First-principles data

* stibnite Sb2S3 (Pnma): PBE0 elastic constant C33 31.5 GPa, elastic constant C44 25.1 GPa, elastic constant C66 4.6 GPa
* huntite-type yttrium aluminium borate: vdW-DF2 elastic constant C33 249 GPa, elastic constant C44 68.7 GPa, elastic constant C66 95.4 GPa; vs experiment: C33 = 270.9 GPa (295 K, ultrasonic pulse-echo), C44 = 74.9 GPa (295 K, ultrasonic pulse-echo)